Calculated properties

Q: What does HSE06+D3 give for Ge3TeSe2 (space group P3m1)?
A: The calculated band-gap energy is 0.7 eV.

Q: What does hybrid DFT (HSE06) give for PbZrMoO6 (space group R3m)?
A: The calculated band-gap energy is 3.2 eV.

Q: What does hybrid DFT (HSE06) give for K7Na3Zn4Ge4S17 (space group P-43m)?
A: The calculated band-gap energy is 3.3 eV.

Task: estimate the DFT (r2SCAN) result for SiB2S3 (space group R-3m).
Answer: calculated band-gap energy 0.1 eV

Task: estimate the DFT (r2SCAN) result for WBe2 (space group Fd-3m).
Answer: calculated band-gap energy 0.0 eV

Task: estimate the r2SCAN+rVV10 result for PtAuTe4 (space group C2/m).
Answer: calculated band-gap energy 0.0 eV

Q: What does hybrid DFT (HSE06) give for NiO2 (space group Pnnm)?
A: The calculated band-gap energy is 0.6 eV.

Task: estimate the DFT (r2SCAN) result for Nd2Hf2O7 (space group Fd-3m) (remark: 4f levels left out).
Answer: calculated band-gap energy 4.5 eV
Experimentally, Nd2Hf2O7 (Fd-3m) has a band gap of 5.0 eV (single crystal, ultraviolet absorption).